First-principles data

Cs2HgSnSe4 in I-42m, #121 was studied in r²SCAN+rVV10, where its V/N equals 32.9 Å3/atom.
As measured, LiCN (Pnma) has a volume of 17.69 Å³/atom (diffraction). Within rev-vdW-DF2, LiCN in P4/nmm is found to have a V/N of 13.0 Å3/atom.